DFT results

compound	space group	case	theory	calculated E_gap [eV]	experiment
silver aluminum selenide AgAlSe2	P-4m2, no. 115	(001) plane strained biaxially by +3%	r2SCAN+D3(BJ)	1.18	unstrained AgAlSe2 (I-42d): band gap = 2.7 eV (powder, diffuse reflectance)
InGa3NSb3	P3m1	-	HSE06	0.00	-
manganese vanadium selenide MnVSe3	P2_1/m, no. 11	(001) in-plane biaxial strain of +2.25%, no out-of-plane cell relaxation	HSE12s	0.00	-
silver copper manganese selenide AgCu2MnSe4	P1, no. 1	-	r²SCAN	0.00	-
Cd3Mg3Se2Te4	Cm, no. 8	-	HSE06	2.17	-
cadmium hafnium zirconium nitride Cd2HfZrN4	Imma, no. 74	Imma chemical order, 46% hetero-pairs	HISS+SOC	2.81	-
β-KrF2	-	pressurized to 2 GPa	r2SCAN+D3(BJ)	2.99	-
infinite-layer CaFeO2	P4/mmm, no. 123	-	r2SCAN+SOC	0.00	-
B2 CsBr	-	(110) in-plane biaxial strain of -2.4%, no out-of-plane cell relaxation	DD-r2SCANH	7.24	unstrained CsBr (Pm-3m): band gap = 7.18 eV
TaMo3 intermetallic	Immm, no. 71	-	mBEEF	0.00	-
Ag8Ni	I4/mmm	-	HSE06	0.00	-
ordered Mg0.5Hg0.5S	P3m1, no. 156	-	DD-r2SCANH	2.16	-